Calculated properties

Formula	Space group	System	experiment	Theory	Remark	Formation enthalpy [eV atom⁻¹]
AgNbHf	P4/nmm	-	-	r2SCAN+D3(BJ)-ATM+SOC	-	-0.07
HfZr3Ti2Ni2	I4mm	-	-	PET-OMat-S (machine-learned potential)	-	-0.19
Au5AgZn4	P4/mmm	-	-	PET-MAD-S 1.6 (machine-learned potential)	-	-0.19
Cs4Na2Li2TeSe3	Fmm2	-	-	DFT (LDA)	-	-1.15
kyanite (Al2SiO5)	-	-	formation enthalpy -2593.7 kJ/mol (kyanite, 298 K)	vdW-DF2	doubtful: it includes the strain energy of another functional's geometry	-3.23
ZnHg2S3	Cmc21	-	-	rMS-RPBEl	doubtful: it includes the strain energy of another functional's geometry	-0.26
BaCu2Si	Pmmn	-	-	PET-OMat-S (machine-learned potential)	-	-0.24
Au8Pd8PtRuBa6	P2	-	-	DFT-r2SCAN	-	-0.54
Al2GaV5	I4/mmm	-	-	PET-OMat-S (machine-learned potential)	-	-0.17
Ge5SiC2	Pm	-	-	DFT-r2SCAN	-	0.53
InSiS3	C2/m	-	-	r2SCAN+rVV10	doubtful: it includes the strain energy of another functional's geometry	-0.73
Ti5O	C2/c	-	-	DFT-PBEsol	-	-1.00
MoW4S7Se3	Cm	isolated sheet, 1L	-	r2SCAN+D3(BJ)	-	-0.81
Fe2Ge8As3P5	P1	-	-	r2SCAN+rVV10	doubtful: it includes the strain energy of another functional's geometry	-0.10
Co11Ir	P-6m2	-	-	DFT-PBEsol	-	0.05
GaSbO4	C2/m	-	-	DFT-PBEsol	-	-1.60
Lu4SnGeTe2	I-4	-	-	MACE-MPA-0 (machine-learned potential)	-	-0.49
Au2RhY	I4/mmm	-	-	DFT-HSE06	doubtful: it includes the strain energy of another functional's geometry	-0.74
Zr2HfSe2Te4	Cm	-	-	LAK	doubtful: it includes the strain energy of another functional's geometry	-1.08
CoCaF4	I41/a	-	-	DFT-r2SCAN	-	-3.22
SnAsTe3	R3m	isolated sheet, 1L	-	DFT (LDA)	doubtful: it includes the strain energy of another functional's geometry	-0.03
GaSiO3	P-31m	-	-	DFT (LDA)	doubtful: it includes the strain energy of another functional's geometry	-2.37
GaTaHfC	P-3m1	-	-	r2SCAN+SOC	doubtful: it includes the strain energy of another functional's geometry	-0.73
PbCsI3	Cmcm	-	PbCsI3 (Pnma): formation enthalpy -538.9 kJ/mol (solution calorimetry in DMSO)	PET-OMat-S (machine-learned potential)	-	-1.17